DFT results

Calculations on a free-standing 2D crystal of ordered Sn0.5Ge0.5Se2 with MS2 yield a calculated band gap of 0.46 eV.
With LDA, we obtain for a free-standing 2D crystal of orthorhombic GeSe (1 layer) an ionization energy of 4.80 eV. Experiment gives GeSe (orthorhombic (GeS-type, Pnma)) an ionisation energy of 5.47 eV (photoemission).